DFT results

Within PET-MAD-S 1.6 (machine-learned potential), Nb2VC3 (space group Immm) is found to have a volume of 11 Å³/atom.
Within HSE06, a sheet of BiNbSe4 is found to have a calculated band gap of 0.0 eV.
A neutral Nb vacancy (site 2 of 2) in TaNb3N4 (space group Imm2) (calculated in a cell of 32 atoms) was studied in PBEsol, where its density of states within about 0.4 eV of the Fermi level equals 0.262 states/eV per atom.
a WTiN2(10-10) slab (space group P-3m1) (t_film = 4.9 Å) was studied in PBE, where its work function equals 4.2 eV.
Within LDA, a hexagonal CdSe(10-10) slab (t_film = 3.7 Å) is found to have an electron affinity of 4.1 eV. In experiments on CdSe (P63mc), the electron affinity is 4.95 eV (approximate value).
Sb substituting for Sn in NaSnN (space group P63mc) (25% Sb) was studied in PBEsol (remark: doubtful), where its net spin moment of the cell equals 0.259 μB and its largest spin moment on one atom equals 0.079 μB.
Within RPBE, the (010) surface of TiGeSi (space group Fdd2) (6.5 Å film) is found to have a density of states within about 0.2 eV of the Fermi level of 0.982 states/eV per atom.
In2Al2P3As (space group Cm) was studied in HSE06+D3(BJ), where its calculated band gap equals 1.5 eV.
Within PBE, a substitutional O impurity at the C site in Ta2W3CN4 (space group P-6m2) (sublattice concentration 1/4) is found to have a density of states within about 0.4 eV of the Fermi level of 0.372 states/eV per atom.
Na2TaNbO6 (space group C2) was studied in HSEsol, where its calculated band gap equals 5.4 eV.
A substitutional Zn impurity at the Mg site in perovskite KMgF3 (space group Pm-3m) (sublattice concentration 1/7) was studied in PBEsol, where its lattice constant a equals 3.995 Å, its mean distance from the doped site to its 6 nearest neighbours equals 2.031 Å and its change in volume per atom equals 0.787 %.
W2MoN3 (space group P3m1) was studied in PBE, where its bulk modulus equals 284 GPa.
Within HSE06@PBE, SrCaAu4O8 (space group I-4) is found to have a calculated widest gap near the Fermi level of 3.333 eV and a calculated gap between filled and empty levels of 3.333 eV.
Within PBE, AgCrSe2 (space group R3m) is found to have a volume of 21 Å³/atom. In the lab, AgCrSe2 (R3m) shows a volume of 20.74 Å³/atom (300 K, diffraction).
Within r²SCAN+rVV10, a neutral Se vacancy (site 1 of 3) in LiTi3Se6 (space group P-3m1) (supercell size: 30 atoms, reference: pure elements) (remark: doubtful: it includes the strain energy of another functional's geometry) is found to have a formation energy of 3.1 eV.
a Pb3S2Se(10-10) slab (space group P-3m1) (t_film = 3.7 Å) was studied in TPSS, where its electron affinity equals 3.4 eV.